Simulation summary

Calculations on LiGaSeS (space group Cm) with PET-OMAD-S (machine-learned potential) yield a cell volume per atom of 21.2 Å3/atom.
Calculations on Bi₂Sb₆SeS₅Te₆ (space group Pm, #6) with LDA yield a cell volume per atom of 27.6 Å3/atom.
Calculations on SnGeS₄ (space group P2/m, #10) with PBE+D3(BJ) yield a cell volume per atom of 21.0 Å3/atom.
Calculations on MgHg₃S₂O₂ (space group P3m1, #156) with LDA yield a cell volume per atom of 19.4 Å3/atom.
Calculations on Y₂Sc₂InN₅ (space group C2/m, #12) with PET-OMat-S (machine-learned potential) yield a cell volume per atom of 13.1 Å3/atom.
With PBE, we obtain for KNa₃H₄ (space group Pm3̄m, #221) a cell volume per atom of 16.5 Å3/atom.
With r2SCAN, we obtain for HfZrTa₄Nb₆N₁₂ (space group Cm, #8) a cell volume per atom of 10.8 Å3/atom.
With PET-OMAD-S (machine-learned potential), we obtain for ZrWC₂ (space group P6̄m2, #187) a cell volume per atom of 11.6 Å3/atom.
With PBE, we obtain for Si₅CSn₄ (space group P1, #1) a cell volume per atom of 23.1 Å3/atom.
With PET-OMat-S (machine-learned potential), we obtain for Fe₄SnSi₃ (space group R3, #146) a cell volume per atom of 12.4 Å3/atom.
With MACE-MPA-0 (machine-learned potential), we obtain for ScGaN₂ (space group P4/mmm, #123) a cell volume per atom of 10.8 Å3/atom.
With MACE-MPA-0 (machine-learned potential), we obtain for Al₂CO (space group P6̄m2, #187) a cell volume per atom of 11.0 Å3/atom.
With r2SCAN+rVV10, we obtain for PtAu (space group P6̄m2, #187) a cell volume per atom of 16.1 Å3/atom.
Calculations on CdHgSSe (space group R3m, #160) with PBE yield a cell volume per atom of 28.6 Å3/atom.
Calculations on zincblende BeSe with PET-OMat-S (machine-learned potential) yield a cell volume per atom of 17.4 Å3/atom.
Calculations on hexagonal GaN with Tersoff (force field) yield a cell volume per atom of 11.4 Å3/atom. Experiment gives it a volume of 11.52 Å³/atom (diffraction).
Calculations on Al₂InB₃Sb₃As₃ (space group Cm, #8) with r2SCAN yield a cell volume per atom of 21.7 Å3/atom.
With PBE+D3(BJ), we obtain for Bi₂Sb₂Se₃S₃ (space group Pm, #6) a cell volume per atom of 25.9 Å3/atom.
Calculations on Sb₃GaSeS₃Te₂ (space group Cm, #8) with PET-OMat-S+D3(BJ) (machine-learned potential) yield a cell volume per atom of 25.7 Å3/atom.
Calculations on BiCrS₂Br₂ (space group Pmm2, #25) with rev-vdW-DF2 yield a cell volume per atom of 26.7 Å3/atom.
With PBE, we obtain for Ni₂CuAg₃ (space group Amm2, #38) a cell volume per atom of 14.6 Å3/atom.
Calculations on Sc₃BIn (space group R3̄m, #166) with PBEsol yield a cell volume per atom of 20.0 Å3/atom. When Sc3BIn (Pm-3m) is measured, the volume is 18.96 Å³/atom (diffraction).
With PET-OMat-S (machine-learned potential), we obtain for Co₂PtCu (space group Pmmm, #47) a cell volume per atom of 12.5 Å3/atom.
With PBEsol, we obtain for SnSi₃ (space group Fmm2, #42) a cell volume per atom of 24.5 Å3/atom.